According to PET-OMat-S (machine-learned potential), GaAlSb2 (R3m) has a G_Hill of 29.40 GPa, a VRH Young's modulus of 73.26 GPa, a C11 of 92.33 GPa, a C12 of 28.70 GPa, a C13 of 23.06 GPa and a C33 of 97.99 GPa.

At the GGA-PBE level, beta-Si3N4 (P63/m) shows a G_Hill of 119.8 GPa, a VRH Young's modulus of 307.0 GPa, a C11 of 401.1 GPa, a C12 of 181.0 GPa and a C13 of 105.2 GPa. Measurements on it find a shear modulus of 123 GPa (β), a Young's modulus of 303 GPa (ceramic, 300 to 1260 K, hot-pressed, mean over range), a C11 of 438 GPa (β, ceramic, single-crystal constants from X-ray elastic constants via Kröner model, gas-pressure sintered, X-ray diffraction sin²ψ), a C12 of 195 GPa (single crystal, Brillouin scattering) and a C13 of 120 GPa (β, whiskers).

At the PET-OMat-S (machine-learned potential) level, Na6GeTe (P-6m2) shows a G_Hill of 6.55 GPa, a VRH Young's modulus of 17.32 GPa, a C11 of 27.64 GPa, a C12 of 18.62 GPa, a C13 of 5.46 GPa and a C33 of 33.05 GPa.

At the LDA level, CdCl2 (R-3m) shows a G_Hill of 11.53 GPa, a VRH Young's modulus of 29.91 GPa, a C11 of 62.74 GPa, a C12 of 24.47 GPa and a C13 of 12.93 GPa.